First-principles data

PBE run on Rb2CoCrO4 in I-4 finished: heat of formation = -1.5 eV/atom
r²SCAN+rVV10 run on KCdCl3 in R-3 finished: heat of formation = -1.8 eV/atom; vs experimental value: KCdCl3 (Pnma): formation enthalpy -844.7 kJ/mol (298 K, quoted from Glushko's handbook)
r2SCAN run on NaRhAs in P21/c finished: heat of formation = -0.6 eV/atom
r²SCAN+rVV10 run on Tl2PbSiTe4 in I-42m finished: heat of formation = -0.3 eV/atom
r²SCAN+rVV10 run on CsCu3O2 in P-3m1 finished: heat of formation = -0.8 eV/atom
r²SCAN+rVV10 run on Cu2MgO4 in Fd-3m finished: heat of formation = -1.3 eV/atom
r2SCAN run on Au2Ga2Bi in P6_3/mmc finished: heat of formation = -0.1 eV/atom
r²SCANh run on HfW2O8 in P2/c finished: heat of formation = -2.6 eV/atom